First-principles data

DFT-PBEsol gives tetragonal ordered Mg0.5Zn0.5Se [P4/mmm] (remark: doubtful) a density of states within about 0.2 eV of the Fermi level of 0.156 states/eV per atom. PBE0 gives zinc-blende aluminium nitride a calculated band gap of 5.31 eV. When it is measured, the band gap is 5.34 eV (zinc blende, indirect). HSE06@PBE predicts that the (001) surface of Ta3N5 [Cmcm] (10.2 Å film) has an ionization energy of 5.38 eV. Experimentally, Ta3N5 (orthorhombic, Cmcm) has an ionisation energy of 6.2 eV (nanostructure, UPS). DFT-PBEsol predicts that CoFe [Pm-3m] has a volume of 10.9 Å³/atom. Measurements on CoFe (Pm-3m) find a volume of 11.66 Å³/atom (diffraction). optB88-vdW predicts that antimony at the sulfur position (site 1 of 4) in orthorhombic ordered W0.75Mo0.25S2 [Pmm2] (sublattice concentration 1/16) (remark: doubtful: the moment doesn't fit the electron count, so bands are partly filled on this k-mesh) has a net spin moment of the cell of 0.761 μB and a largest spin moment on one atom of 0.178 μB. DFT-PBEsol predicts that neutral boron at an interstitial site in trigonal Zr3CN2 [P-3m1] (24 atoms/cell) has a largest shift of a host atom of 0.459 Å. DFT-PBEsol predicts that monoclinic MnFe5 (100) [C2/m] (3.4 Å thick film) has a mean distance to the nearest neighbour of 2.294 Å, a distance between the film's outermost nuclei of 2.188 Å and a shortest distance between two atoms of 2.236 Å. DFT-PBE predicts that tetragonal ordered Hf0.5Zr0.5N (110) [P4/mmm] (9.1 Å thick film) has a work function of 2.23 eV. rev-vdW-DF2 gives L21 NbRu2Al a density of states within about 0.2 eV of the Fermi level of 0.076 states/eV per atom. DFT-PBEsol predicts that rhombohedral ordered Cd0.75Zn0.25S0.5Se0.5 [R3m] has a volume of 25.0 Å³/atom. DFT (r2SCAN) predicts that the neutral molybdenum vacancy in rhombohedral lanthanum molybdenum sulfide [R-3] (30 atoms/cell) has a mean outward shift of the defect site's first shell of neighbours of -0.024 Å and a largest shift of a host atom of 0.113 Å. DFT-PBEsol gives the neutral sodium vacancy in triclinic sodium manganese(III) oxide [P-1] (24-site supercell, all Δμ = 0 relative to the elemental phases) a defect formation energy of 1.64 eV. EAM (force field) predicts that MoSi2-type Zr2Pd (100) [I4/mmm] (8.3 Å thick film) has a surface energy of 1.65 J/m2. DFT-PBE gives triclinic ordered Mg0.75Zn0.25SiN2 [P1] (remark: doubtful: it includes the strain energy of another functional's geometry) an energy of formation of -1.08 eV/atom. DFT-PBE predicts that spinel zinc gallium oxide has a lattice constant a of 8.464 Å. As measured, it has a = 8.34 Å (H1_1 (spinel type), diffraction). PBE+D3(BJ) gives a sheet of TiAsCl [P3m1] (1 layer) a calculated band gap of 0.58 eV. DFT-PBEsol gives a slab cut parallel to the (001) plane of niobium metal (ca. 12 Å thick, outermost niobium exchanged for molybdenum) a density of states within about 0.2 eV of the Fermi level of 1.484 states/eV per atom, a spin polarisation near the Fermi level of 0.60 % and a largest spin moment on one atom of 0.183 μB. MACE-MPA-0 (machine-learned potential) predicts that the (010) surface of MgCdZn2O4 [Cm] (5.0 Å film) has a surface energy of 0.91 J/m2. DFT-PBE predicts that rhombohedral AlInO3 (11-20) [R3c] (7.8 Å thick film) has a calculated smallest direct gap of 1.688 eV. PBE+D3(BJ) predicts that a sheet of BiSbTe3 [P2/m] (1 layer) (remark: doubtful: differences from other cells or methods may come from unequal k-meshes, smearings or other settings) has a cleavage energy of 0.45 J/m2. rev-vdW-DF2 predicts that a neutral Ar interstitial in WTiMo2S8 [P-6m2] (36-atom cell, from the pure elements) has a defect formation energy of 1.79 eV. RPBE predicts that rhombohedral Zr2Ta3 (0001) [R-3m] (4.9 Å thick film) has a density of states within about 0.2 eV of the Fermi level of 1.910 states/eV per atom. rev-vdW-DF2 predicts that monoclinic NiP2SnSe6 [C2] has a calculated band gap of 0.00 eV. DFT-PBEsol gives monoclinic ordered Ta0.5Nb2.5N5 [Cm] a mean electron mass of 0.37 m_e.